Computed values

HfZrCN (space group P4/mmm, no. 123)
functional: BLYP
mean atomic volume: 12.8 Å3/atom

ordered Mg0.5Cd0.5Te (space group P-4m2, no. 115)
functional: HSE06@PBE
theoretical min. direct gap: 2.255 eV

ordered Ta0.25Nb0.75P (space group P3m1, no. 156)
functional: PBEsol
remark: doubtful
density of electronic states g(E) within roughly 0.2 eV on either side of the Fermi level: 0.400 states/eV per atom

TaN (space group P6_3/mmc, no. 194)
functional: r2SCAN
mean atomic volume: 10.6 Å3/atom
observed: volume 9.89 Å³/atom (diffraction)

KLuMn2F8 (space group I422)
functional: r2SCAN
maximum atom-resolved spin moment: 4.610 Bohr magnetons

Li4AgF5 (space group I4/mmm, no. 139)
functional: PBEsol
lowest ω_opt(Γ) (< 0 if imaginary): -173.0 cm^-1

rock salt RbI
functional: revPBE
orientationally averaged electronic relative permittivity εr,∞: 2.534
orientationally averaged refractive index in the long-wavelength limit: 1.592
refractive index difference ne − no: 0.000
observed: electronic permittivity 2.63 (NaCl structure, square of refractive index), refractive index 1.6474 (at 589.3 nm)

Si6CGe5 (space group P3m1, no. 156), biaxially strained by +3% in the (0001) plane, cell otherwise fixed
functional: PBEsol
remark: doubtful
strain energy Es: 21.37 meV atom⁻¹

Sr2AlTaO6 (space group P4/mmm, no. 123), +0.5% axial strain in the [100] direction
functional: PBEsol
strain energy Es: 0.258 meV atom⁻¹
uniaxial stress (tension positive): 1.653 GPa

KSbSe2 (space group P2/c, no. 13)
functional: PET-OMat-S (machine-learned potential)
mean atomic volume: 34.7 Å3/atom
observed: KSbSe2 (P-1): volume 30.48 Å³/atom (diffraction)

La3FeAl2O9 (space group P-3m1, no. 164), applied [1-100]–[11-20] shear of +1.8%
functional: PBE
remark: doubtful
magnetic moment: 0.33 μ_B/atom

BiGaO3 (space group R3c, no. 161)
functional: MACE-MPA-0 (machine-learned potential)
ΔHf: -1.66 eV atom⁻¹

MgAl2O4 (space group R3m), -1% biaxial strain in the (0001) plane
functional: HSE06@PBE
theoretical min. direct gap: 6.290 eV

Y3Pd4 (space group R-3, no. 148), under 4 GPa pressure
functional: MEAM (force field)
mean atomic volume: 19.6 Å3/atom

CuGaSSe (space group Pmm2)
functional: PBEsol
ΔHf: -0.52 eV atom⁻¹

Zn2ZrTiO6 (space group C2/m), +2% biaxial strain in the (001) plane
functional: PET-OMat-S (machine-learned potential)
mean atomic volume: 13.1 Å3/atom

ordered Ge0.125Si0.875 (space group P-43m, no. 215), (001) plane strained biaxially by -0.75%
functional: GFN1-xTB (tight binding)
theoretical min. direct gap: 0.203 eV

CdAlS2Cl (space group P2/m, no. 10)
functional: LDA
static dielectric constant: 16.2

LaYGa2O6 (space group P4/mmm, no. 123)
functional: LDA
remark: doubtful: it includes the strain energy of another functional's geometry
ΔHf: -2.85 eV atom⁻¹

Sr2Pd2Zn (space group C2/c, no. 15)
functional: LDA
density of electronic states g(E) within roughly 0.2 eV on either side of the Fermi level: 0.427 states/eV per atom

SrPbCrNbO6 (space group F-43m, no. 216), (001) plane strained biaxially by -0.75%
functional: PBE
mean atomic volume: 12.5 Å3/atom

ZrSi6C7 (space group R3m, no. 160)
functional: r2SCAN+rVV10
orientationally averaged effective hole mass (harmonic average): 0.904 m_e

ordered Ba0.5Sr0.5ZrO3 (space group Amm2, no. 38)
functional: rigid-ion Morse (force field)
remark: doubtful
bulk elastic modulus: 181 GPa

Ru (space group Fm-3m, no. 225)
functional: CHGNet 0.3.0 (machine-learned potential)
bulk elastic modulus: 284 GPa
observed: Ru (P63/mmc): bulk modulus 320.8 GPa (300 K)

CaF2-type NiSi2, +3.6% axial strain in the [001] direction
functional: PET-OMat-S (machine-learned potential)
lowest ω_opt(Γ) (< 0 if imaginary): 260.7 cm^-1

SnSiGeO6 (space group P1, no. 1), (001) plane strained biaxially by -4.5%
functional: r2SCAN+rVV10
theoretical min. direct gap: 3.796 eV

GaAl2N3 (space group P-3m1, no. 164)
functional: r2SCAN
theoretical band gap Eg: 2.86 eV
observed: GaAl2N3 (alloy, P63mc): band gap 4.87 eV (film, optical transmittance and reflectance)

SrO2 (space group I4/mmm, no. 139)
functional: PBEsol
mean atomic volume: 13.7 Å3/atom
observed: volume 13.76 Å³/atom (diffraction)

CuAlTe2 (space group I-42d), +1.2% uniaxial strain along [110]
functional: PBEsol
lowest ω_opt(Γ) (< 0 if imaginary): 53.72 cm^-1

PbTaO3 (space group Pm-3m)
functional: LDA
mean atomic volume: 12.9 Å3/atom

Pb2Ru2N3F3 (space group Fmm2)
functional: AM05
density of electronic states g(E) within roughly 0.2 eV on either side of the Fermi level: 0.236 states/eV per atom

Ca2HfSnO6 (space group Amm2, no. 38)
functional: PBE
ΔHf: -2.69 eV atom⁻¹